According to PBE, the (11-20) face of beta-tellurium trioxide (slab thickness = 12.6 Å) has an average nearest-neighbor distance of 1.922 angstrom, a slab thickness between the outermost nuclei of 13.04 angstrom and a shortest interatomic contact of 1.798 angstrom.

According to PBE+D3(BJ), monoclinic aluminum chloride (AlCl3) in C2/m has an average distance between Al and its 6 nearest neighbours of 2.329 angstrom.

At the LDA level, Heusler Co2FeSi (remark: doubtful) shows a N(E) within ~0.4 eV of EF of 0.920 states/eV per atom and a spin polarization around the Fermi energy of -49.82 %.

At the PET-OMAD-S (machine-learned potential) level, the (11-20) surface of TaS in P-6m2 (9.8 Å film) shows a γ_surf of 1.3 J/m^2.

According to PET-OMat-S (machine-learned potential), Be replacing Ga in CuAu-ordered GaAs0.5Sb0.5 (1 in every 16 substituted) has a substitution energy E_sub of 0.4 eV.

At the PBEsol level, Bi replacing Ge in pyrochlore yttrium pyrogermanate in Fd-3m (1 in every 8 substituted) (remark: doubtful: it includes the strain energy of another functional's geometry) shows a substitution energy E_sub of 3.8 eV.

According to RPBE, monoclinic Li2PdPt2SN8 in C2/m (remark: doubtful: it includes the strain energy of another functional's geometry) has a mixing energy relative to Li2Pd3SN8 and Li2Pt3SN8 in the R-3m structure of -6.305 meV atom⁻¹.

According to PBE, the neutral Zn vacancy (site 1 of 2) in monoclinic ordered Mg0.5Cd0.25Zn0.25O in Cm (32-atom cell, chemical potentials of the pure elements) has a ΔEf of 4.4 eV.

At the PBE+D3(BJ) level, rhombohedral Si2CGe in R3m shows a N(E) within ~0.2 eV of EF of 0.230 states/eV per atom and an average vF of 8.417 10⁵ m/s.

At the PET-OMAD-S (machine-learned potential) level, the (001) face of monoclinic FeNiSi2 in P21 (slab thickness = 8.9 Å) shows a γ_surf of 2.9 J/m^2.

According to HSE06, a two-dimensional (2D) nanosheet of Hf2SnS6 has a valence band maximum below the vacuum level of 7.1 eV.

At the PBE+D3(BJ) level, Br replacing Se (next to 6 Sb) in monoclinic BiSb3Se3Te3 in Cm (1 in every 9 substituted) (remark: doubtful) shows a net spin magnetisation per cell of 0.030 μ_B and a largest atomic spin magnetic moment of 0.002 μ_B.

Experiment gives bulk LuPO4 (I41/amd) an optical gap of 8.6 eV (host exciton creation energy). At the HSE06@PBE level, the (110) face of zircon-type lutetium phosphate in I41/amd (slab thickness = 4.8 Å) shows a theoretical band gap of 6.1 eV.

At the optB86b-vdW level, the (001) face of monoclinic CoNiSi2 in P21 (slab thickness = 4.5 Å) shows a N(E) within ~0.2 eV of EF of 0.560 states/eV per atom.

According to PBE, the (10-10) surface of Li3Al2GaO6 in P31m (9.3 Å film) has a γ_surf of 1.0 J/m^2.

At the HSE06@PBE level, a two-dimensional (2D) nanosheet of monoclinic ordered GeS0.5Se0.25Te0.25 in Pm (layer number N = 1) shows a theoretical direct gap Eg,dir of 0.887 eV.

According to PBE+D3(BJ), a sheet of VAsO5 in P-1 (2 layers) has an electron affinity of 7.2 eV.

According to PBEsol, Zn replacing Co (next to 4 Co, 4 Cu and 4 Nb) in tetragonal NbFeCo3Cu3 in P-4m2 (with 8.33% zinc) has an a of 3.622 angstrom, a cell parameter along the c axis of 7.149 angstrom, a mean dopant-site bond length (CN = 12) of 2.614 angstrom and a change in cell volume per atom of 1.101 %.

At the rVV10 level, a two-dimensional (2D) nanosheet of orthorhombic MnFeSSe in Pmm2 (2-layer) (remark: doubtful: the run may have ended in a false, metastable or unconverged electronic or spin state) shows a magnetization M of 0.4 μB/atom.

At the r2SCAN level, Sc replacing Zr in zirconium carbosulfide MAX phase (1 in every 16 substituted) shows an a of 3.426 angstrom, a cell parameter along the c axis of 12.19 angstrom, a mean dopant-site bond length (CN = 3) of 2.342 angstrom and a change in cell volume per atom of -0.107 %.

According to LDA, the (100) surface of WMo5 in P2/m (8.1 Å film) has a workfunction of 3.9 eV.

At the LDA level, the neutral S vacancy (next to 3 Mo) in trigonal TaMoS2Se2 in P3m1 (24-atom supercell) shows a N(E) within ~0.4 eV of EF of 0.467 states/eV per atom.

According to PBE, triclinic Al5InP2As3Sb in P1 (remark: doubtful) has a relative permittivity εr (electronic contribution, averaged over directions) of 10.01 and a zero-frequency electronic refractive index (directional average) of 3.164.

At the PBEsol level, trigonal In2AlN2P in P3m1 shows a N(E) within ~0.4 eV of EF of 0.070 states/eV per atom.